Calculated properties

| Crystal | Symmetry | Case | measured | Theory | Remark | low-frequency dielectric constant |
|---|---|---|---|---|---|---|
| zircon-type ScPO4 | I41/amd | +1% biaxial strain in the (001) plane | - | DFT-PBEsol | - | 11.5 |
| rubidium hexafluorohafnate | P-3m1, trigonal | - | - | DFT-PBE | - | 9.6 |
| Li4H3O3Br | P21/m, monoclinic | - | - | DFT-PBE | - | 4.9 |
| Li2Ca2Mg2O5 | P-3m1, trigonal | on the lattice of Li2Sr2Mg2O5 | - | DFT-PBE | - | 21.2 |
| SnGeO4 | Pmn21, orthorhombic | - | - | DFT-PBE | doubtful | 14.6 |
| MgZnO2 | P-4m2, tetragonal | -3% biaxial strain in the (001) plane | - | DFT (LDA) | - | 6.9 |
| magnesium tin nitride | I-42d, tetragonal | - | - | DFT-PBE | doubtful | 10.8 |
| AlInN2 | R-3m | +2.25% uniaxial strain along [0001] | - | DFT (LDA) | - | 29.7 |
| defect chalcopyrite CdIn2Te4 | I-4 | - | - | DFT-PBE | doubtful | 13.2 |
| cubic BZO | Pm-3m, cubic | started as P4mm | static permittivity = 40 (cubic perovskite, ceramic, 10 K, dielectric spectroscopy) | DFT-PBE | doubtful | 66.1 |
| chalcopyrite beryllium silicon nitride | - | +1.6% uniaxial strain along [001], other dimensions held | - | DFT-PBEsol | - | 8.7 |
| InGa2AlO6 | R3, rhombohedral | - | - | DFT-PBEsol | - | 14.0 |
| InGaO3 II | - | - | - | DFT-PBEsol | - | 12.6 |
| spinel cadmium thioaluminate | Fd-3m, cubic | - | - | DFT-PBE | - | 11.6 |
| Cd2BeSSe2 | I-4m2, tetragonal | - | - | DFT-PBE | doubtful | 10.5 |
| cadmium(II) chloride | R-3m, rhombohedral | +2% biaxial strain in the (0001) plane | - | RPBE+D3 | - | 8.1 |
| HZO | Cmmm, orthorhombic | - | Hf0.5Zr0.5O2 (alloy, Pca21): static permittivity = 33.66 (at 100 kHz, 12 nm ALD ferroelectric film between TiN electrodes, annealed at 500 °C, from butterfly-shaped voltage sweep, capacitance-voltage) | DFT-PBEsol | - | 30.3 |
| rocksalt lithium fluoride | - | - | static permittivity = 9.02 (single crystal, 300 K, at 7.1 GHz) | DFT-PBEsol | - | 9.2 |
| GaScO3 | R32, rhombohedral | on the lattice of GaAlO3 | - | DFT-PBEsol | - | 13.2 |
| CaBe2CS | P3m1, trigonal | +1.2% biaxial strain in the (0001) plane | - | DFT-PBE | - | 15.0 |
| Sc2GaAlN4 | R3m, rhombohedral | at 6 GPa | - | DFT-PBE | - | 42.4 |
| rocksalt magnesia | - | -1.5% biaxial strain in the (111) plane | unstrained MgO (Fm-3m): static permittivity = 9.8 (at 10 GHz) | DFT-PBEsol | - | 9.3 |
| wurtzite ZnO | P63mc | at 4 GPa | ZnO (P63mc) at ambient pressure: static permittivity = 8.8 (298 K) | DFT-PBEsol | doubtful | 10.1 |
| barium fluoride | Fm-3m, cubic | on the lattice of SrF2 | unstrained BaF2 (fluorite, Fm-3m): static permittivity = 7.33 (single crystal, at 1 MHz) | DFT-PBEsol | - | 5.7 |
| cotunnite-type barium hydride | - | +1.2% uniaxial strain along [100] | - | DFT-PBEsol | - | 10.6 |
| wurtzite aluminum nitride | - | - | static permittivity = 8.8 (wurtzite) | DFT (LDA) | - | 8.5 |
| Ge3Si3N8 | C2, monoclinic | +1.6% uniaxial strain along [001] | - | DFT-PBEsol | - | 10.7 |
| HfZrGe2O8 | Cm, monoclinic | - | - | DFT (r2SCAN) | - | 12.4 |
| Hf3TiO8 | I-42m, tetragonal | - | - | DFT-PBE | - | 45.3 |
| MgTe3 | P-421m, tetragonal | - | - | DFT-PBEsol | doubtful | 29.9 |
| zincblende aluminium phosphide | - | -1.6% uniaxial strain along [110] | unstrained AlP (zincblende, F-43m): static permittivity = 9.8 | DFT (r2SCAN) | - | 9.5 |
| AlBN2 | P3m1, trigonal | -4.5% biaxial strain in the (0001) plane, other dimensions held | - | DFT-PBEsol | - | 9.1 |